{"formula": "Si3As4O12", "sg": "C2", "xc": "HSE06", "calculated band gap [eV]": 4.67}
{"formula": "CuInTe2 (copper indium telluride)", "sg": "I-42d, No. 122", "xc": "an optimally tuned hybrid with spin-orbit coupling", "calculated band gap [eV]": 0.89, "observed": "band gap = 1.06 eV"}
{"formula": "Cs2CrTe2", "sg": "Ibam", "xc": "HSE06", "calculated band gap [eV]": 0.64}
{"formula": "CdGa2SnP4", "sg": "Pc, No. 7", "xc": "HSE06+D3", "calculated band gap [eV]": 1.69}
{"formula": "Tc2Os2C", "sg": "P63/mmc", "xc": "r2SCAN", "calculated band gap [eV]": 0.00}
{"formula": "P", "sg": "Cmc21", "xc": "HSEsol", "calculated band gap [eV]": 2.16, "observed": "P (black phosphorus (orthorhombic), Cmce): band gap = 0.33 eV (4.4 K, scanning tunneling spectroscopy)"}
{"formula": "TaB2 (tantalum diboride)", "sg": "P6_3/mmc, No. 194", "xc": "r2SCAN", "calculated band gap [eV]": 0.00, "observed": "TaB2 (P6/mmm): band gap = 0 eV (metallic, no gap)"}
{"formula": "KCaCrO4F", "sg": "P21/c", "xc": "HSE06", "calculated band gap [eV]": 4.56}